Calculated properties

Experimentally, unstrained Ni3Nb (Pmmn) has a volume of 12.32 Å³/atom (diffraction). According to HSE06, D0a Ni3Nb (-3% [100] uniaxial strain) has a volume of 12 Å³/atom.